CsIO3 in R3m | G0W0@r2SCAN (with r2SCAN's spin-orbit coupling added) | computed lowest direct G₀W₀ quasiparticle gap including SOC 5.02 eV | computed direct QP gap minus fundamental QP gap (G_0W_0, SOC included) 0.00 eV
chalcopyrite ZnSiAs2 in I-42d | r2SCAN, of the electrons alone, at long wavelengths | refractive index anisotropy (Δn) 0.032 | index of refraction 3.310 [measured: refractive index 3.1 (experimental value quoted from a compilation)]
TlLaSe₂ in Fd3̄m | r2SCAN+rVV10 | conduction-band density of states effective mass 1.13 m0 | minimum directional electron effective mass 0.74 m0 | largest principal value of the conduction-band effective mass tensor 0.74 m0 | vertical energy gap from the conduction band edge to the next band up 0.00 eV | hole DOS mass 1.08 m0 | lowest hole effective mass in any crystal direction 0.46 m0
Cu3PS4 in Pmn21 | r²SCAN | heat of formation -0.37 eV per atom
lithium zinc germanate in Pc, element: Ge | r2SCAN+rVV10, harmonic | r2SCAN frequency of the lowest optical mode at Γ (negative values denote imaginary frequencies) 115 cm⁻¹ | r2SCAN maximum zone-center phonon frequency without the nonanalytic correction 755 cm⁻¹ | lowest cell-doubling phonon frequency (r2SCAN, negative if imaginary) 75 cm⁻¹ | frequency of the most unstable phonon mode from r2SCAN (negative, or 0 if all modes are stable) 0 cm⁻¹ | maximum phonon wavenumber at the r2SCAN level 818 cm⁻¹ | average phonon frequency ⟨ω⟩ calculated with r2SCAN 405 cm⁻¹
Li3BaCu2Si2 in R-3m | r2SCAN+rVV10 | net magnetic moment μ 0.00 Bohr magnetons per atom
TlPbF₃ in R3c | rev-vdW-DF2 | crystallographic density Dx 7.71 g cm⁻³
Li₃NiMnO₅ in P2/c | r2SCAN+U | crystallographic density Dx 4.30 g cm⁻³ | ΔE vs. competing phases 12 meV per atom
NiBi2 in C2/m | r²SCAN | heat of formation 0.02 eV per atom
NbO₂(ClO₂) in P2₁ | GGA-PBEsol | crystallographic density Dx 3.62 g cm⁻³
LiPdCd₂ in Fm3̄m | r²SCAN | V/N 17.0 Å³ per atom
LiSrBi₂I in P4/nmm | r2SCAN, from the optical spectrum | Drude plasma energy ħω_p 6.05 eV
calcium tantalum oxynitride in P2₁2₁2₁ | r2SCAN+rVV10 | crystallographic density Dx 7.30 g cm⁻³ | ΔE vs. competing phases 0 meV per atom | cohesive energy Ec 6.91 eV per atom
SrMgCdP₂ in P3m1 | HSE | computed band gap 1.94 eV
potassium iodate in P1 | r²SCAN (remark: without LO-TO splitting) | highest phonon wavenumber at q = 0 (without LO–TO splitting) 805 cm⁻¹
BiAlO₃ in P4mm | r²SCAN | net magnetic moment μ 0.00 Bohr magnetons per atom